First-principles data

Calculations on InGaPAs (space group Cm, #8) (+0.75% uniaxial strain along [010]) with PBEsol yield a maximum first-shell bond length around phosphorus of 2.555 angstrom and a mean transverse strain ε<sub>trans</sub> of -0.190 %. Calculations on rhombohedral double perovskite Ba<sub>2</sub>BiTaO<sub>6</sub> (+0.8% biaxial strain in the (10-10) plane) with HSE06@PBE (remark: doubtful: the cells may differ in a second way, such as a distortion that only some of them made, so their differences needn't come from the stated change) yield a computed bandgap energy of 3.6 eV. In the lab, Ba2BiTaO6 (R-3) shows a band gap of 3.2 eV (film, 40 nm, optical absorption). Calculations on Mg<sub>5</sub>Cd<sub>2</sub>O<sub>7</sub> (space group I4/mmm, #139) (on the lattice of Mg5Zn2O7) with PBE yield a mean nearest-neighbour (NN) spacing of 2.045 angstrom and an average distance from the Cd site to its 6 nearest neighbors of 2.181 angstrom. With HSE06@PBE, we obtain for a 2D sheet of BiSbTe<sub>3</sub> (+1.5% uniaxial strain in its plane, at right angles to a shortest lattice vector) a computed lowest direct bandgap of 1.308 eV. With MACE-MPA-0+D3(BJ) (machine-learned potential), we obtain for WMo<sub>3</sub>S<sub>8</sub> (space group Imm2, #44) (-0.5% biaxial strain in the (010) plane) an atomic volume of 18 Å3/atom. With SevenNet-l3i5 (machine-learned potential), we obtain for Lu2GaAlO6 (space group Cm) a compression modulus of 116 GPa. With r²SCAN, we obtain for TaMoCuAl<sub>5</sub> (space group P4/mmm, #123) a formation enthalpy of -0.3 eV/atom. With PBE, we obtain for LiPSe2 (space group Cc) (+2.4% biaxial strain in the (100) plane, other dimensions held) a harmonic mean of the directional hole effective masses of 0.813 m_0, a strain energy per atom of 4.055 meV per atom and a mean in-plane stress (negative in compression) of 1.193 GPa. Calculations on Hf<sub>5</sub>Ga<sub>3</sub> (space group P6<sub>3</sub>/mcm, #193) (+2.4% biaxial strain in the (0001) plane, other dimensions held) with PBEsol yield an electronic DOS in a window of about ±0.4 eV centered on the Fermi energy of 0.752 states/eV per atom, a strain energy per atom of 21.28 meV per atom and a mean in-plane stress (negative in compression) of 7.268 GPa. With PET-OMAD-S (machine-learned potential), we obtain for GaAl<sub>2</sub>NSb<sub>2</sub> (space group Imm2, #44) an atomic volume of 21 Å3/atom. With PBE, we obtain for tetragonal perovskite barium metatitanate (-2% uniaxial strain along [001]) a strain energy per atom of 1.155 meV per atom and a tension-positive uniaxial stress of -1.245 GPa. Calculations on tetradymite-type Sb<sub>2</sub>SeTe<sub>2</sub> (+1% biaxial strain in the (0001) plane) with PBE+D3(BJ) (remark: without LO-TO splitting) yield an ω<sub>max</sub>(Γ) of 176 cm⁻¹. Experimentally, unstrained Sb2SeTe2 (rhombohedral tetradymite-type, R-3m) has a highest zone-centre phonon of 168 cm⁻¹ (300 K, polarised micro-Raman). With vdW-DF-cx, we obtain for silver bismuth sulphide (space group R-3m, #166) (on the lattice of AgBiSe2) a computed lowest direct bandgap of 1.081 eV. With MACE-MPA-0 (machine-learned potential), we obtain for Ba<sub>3</sub>ZrSn<sub>2</sub>O<sub>9</sub> (space group P4/mmm, #123) a polycrystalline shear modulus in the Voigt-Reuss-Hill approximation of 82.36 GPa, an E<sub>VRH</sub> of 205.9 GPa, an elastic stiffness c11 of 254.0 GPa, an elastic stiffness c12 of 76.47 GPa, an elastic stiffness c13 of 78.70 GPa and an elastic stiffness c33 of 259.2 GPa. With PBE, we obtain for PdAg<sub>4</sub>Cd<sub>2</sub>In (space group R-3m, #166) an atomic volume of 19 Å3/atom. Calculations on Hf2Ge (space group I4/mcm) (+2% biaxial strain in the (001) plane) with optB88-vdW yield an electronic DOS in a window of about ±0.2 eV centered on the Fermi energy of 0.407 states/eV per atom and a mean in-plane stress (negative in compression) of 4.850 GPa.